Computed values

When ordered AlP0.6As0.4 (I-4m2) (-2.25% (110) biaxial strain) is calculated with HSEsol, the calculated minimum vertical band gap is 2.015 eV.

We ran DFT (PBE) on Mg6ZnS7 (R-3m) and found that its calculated minimum vertical band gap is 2.231 eV.

We ran GW (G0W0@PBE) on ordered In0.5Ga0.5P (P3m1) (uniaxial strain ε = +1% along [0001]) and found that its calculated minimum vertical band gap is 1.260 eV. As measured, unstrained In0.5Ga0.5P (alloy, F-43m) has a band gap of 1.9 eV (295 K).

We ran PW91+U on Li4ZrTiSi2O10 (P4mm) (+1.2% biaxial strain in the (001) plane) and found that its calculated minimum vertical band gap is 3.850 eV.

When a nanosheet of Hf2ZrS3Se3 (uniaxial ε = +0.5% along the shortest lattice translation) is calculated with HSE06@PBE, the calculated minimum vertical band gap is 1.739 eV.

We ran SCAN on cubic perovskite yttrium orthoaluminate (pressure: 5 GPa) and found that its calculated minimum vertical band gap is 4.016 eV.

We ran DFT (PBE) on Mg2SnSiO6 (R3) (+0.75% (10-10) biaxial strain) and found that its calculated minimum vertical band gap is 3.413 eV.

When Ga2AlBN4 (P3m1) (pressure: 6 GPa) is calculated with HSE06@PBE, the calculated minimum vertical band gap is 4.618 eV.

We ran HSE06@PBE on Ca3BiCl3 (Pm-3m) and found that its calculated minimum vertical band gap is 2.720 eV.

We ran TPSS on Sr2HfZrO6 (P4/mmm) and found that its calculated minimum vertical band gap is 3.915 eV.

When β-gallium(II) sulfide (P63/mmc) (P63/mmc symmetry prior to optimization) is calculated with HSE06@PBE, the calculated minimum vertical band gap is 2.685 eV. Experimentally, it has a smallest direct gap of 2.92 eV (modulated reflectance at room temperature).

When InGa3Al4N8 (Cm) (+1.5% uniaxial strain along [001]) is calculated with HSE03, the calculated minimum vertical band gap is 3.056 eV.

We ran PBEsol+D3(BJ) on InGaSe2 (R3m) and found that its calculated minimum vertical band gap is 0.387 eV.

We ran HSE06 hybrid DFT on MgZnPI (P3m1) and found that its calculated minimum vertical band gap is 1.731 eV.

We ran HSE06@PBE on In2GaAlN4 (Cm) (uniaxial strain ε = +1.5% along [100]) and found that its calculated minimum vertical band gap is 1.690 eV.

We ran DFT (PBEsol) on Sr2OsH6 (Fm-3m) and found that its calculated minimum vertical band gap is 2.414 eV.

When GaAlO3 (R3m) (same cell size and shape as InAlO3) is calculated with HSE06 hybrid DFT, the calculated minimum vertical band gap is 3.222 eV. Experiment gives GaAlO3 (alloy, R-3c) a band gap of 6.45 eV (film, XPS energy-loss onset).

When a nanosheet of InAlO3 is calculated with HSE06 hybrid DFT, the calculated minimum vertical band gap is 2.847 eV.

When MgZn2S3 (P3m1) is calculated with DFT (PBE), the calculated minimum vertical band gap is 2.249 eV.

When zinc-blende indium phosphide (F-43m) (+2.4% (001) biaxial strain) is calculated with r2SCAN0, the calculated minimum vertical band gap is 2.083 eV. Experiment gives unstrained InP (F-43m) a band gap of 1.3 eV (300 K).

We ran DFT (PBEsol) on BST50 (BaSrTi2O6) (Pmm2) (-1% (100) biaxial strain) (remark: doubtful: the cell's symmetry or starting geometry may have kept it from a lower structure) and found that its calculated minimum vertical band gap is 2.101 eV. In the lab, BaSrTi2O6 (alloy, Pm-3m) shows a smallest direct gap of 3.96 eV (film, optical transmittance).

We ran r2SCAN meta-GGA on Ca2HfZrO6 (P4/mmm) and found that its calculated minimum vertical band gap is 4.334 eV.

When GeSi2O6 (C2) (+2.4% uniaxial strain along [100]) is calculated with HSE06 hybrid DFT, the calculated minimum vertical band gap is 6.632 eV.

When Cs2PbF6 (Fm-3m) (pressure: 2 GPa) is calculated with TASK, the calculated minimum vertical band gap is 5.177 eV.